DFT results

compound; space group; theory; result; experimental value
HSi2O3Br; P1, #1; rev-vdW-DF2; formation energy per atom -1.95 eV/atom; -
SmMgZn4; F-43m, #216; PBE; formation energy per atom -0.23 eV/atom; -
cobalt monoboride (CoB); Pnma, #62; r²SCAN; "shear modulus μ 165.1 GPa; Young's modulus 424 GPa"; -
Rb3CuC4; R-3m, #166; HSE06; atomic volume 27.4 Å3/atom; -
Ba4Mn3NbO12; R-3m, #166; r²SCAN; atomic volume 13.3 Å3/atom; -
Rb2WSe4; Pnma; r²SCAN+rVV10; net magnetization 0.00 μB per atom; -
cesium antimonide (Cs3Sb); Pm-3m, #221; r²SCAN; formation energy per atom -0.36 eV/atom; -
MnNi6BeTe; Amm2, #38; a learned potential, which relaxed it where DFT didn't; "MLFF-relaxed volume 12.75 Å3/atom; ML-potential formation energy at its own relaxed geometry -0.158 eV/atom; energy relative to competing phases after MLIP-only relaxation 79 meV/atom"; -
alpha-YSF; P4/nmm; PBE; atomic volume 16.4 Å3/atom; YSF (P63/mmc): volume = 19.75 Å³/atom (diffraction)
H2SeO3; P-1; r²SCAN+D4; formation energy per atom -0.90 eV/atom; H2SeO3 (P212121): formation enthalpy = -125.35 kcal/mol (298 K)
La2CuO4; Cmce; r²SCAN; "density ρ 7.06 g/cm^3; energy above the convex hull of competing phases 25 meV/atom; energy of cohesion 6.15 eV/atom"; density = 7.03 g/cm³ (single crystal, annealed in N2)
W3CoB4; Pmm2; r²SCAN; "shear modulus μ 191.8 GPa; Young's modulus 485 GPa"; -
Ta3W2; I4/mmm; PBEsol; net magnetization 0.00 μB per atom; -
cristobalite-type boron arsenate; -; r²SCAN; calculated smallest direct band-gap energy Eg,dir 6.00 eV; -
Ra2Mn2O5; I4/mmm, #139; r²SCAN; formation energy per atom -2.38 eV/atom; -
ZrSnF6; Cmme, #67; r²SCAN+rVV10; formation energy per atom -3.47 eV/atom; -
Mg2SiS4; I-42m, #121; r²SCANh; formation energy per atom -1.30 eV/atom; -
Mg2NiCu3; R-3m; r²SCAN; bulk modulus 112 GPa; -
Cs4CaCdSe4; I-4; r²SCAN+rVV10; formation energy per atom -1.38 eV/atom; -
ordered K0.5Na0.5Si4; P2/m, #10; r²SCAN+rVV10; bulk modulus 33 GPa; -
ThRhAs; F-43m; r²SCAN+rVV10; "shear modulus μ 35 GPa; Young's modulus 96 GPa"; -
(PH4)(PHF2)2(PO2F2); C2, #5; r²SCAN+rVV10; calculated smallest direct band-gap energy Eg,dir 4.28 eV; -
Li3Mg4Al3O10; C2/m, #12; r²SCAN; atomic volume 8.5 Å3/atom; -
NOCl; Pnma; HSE06+D3; calculated energy band gap 3.47 eV; -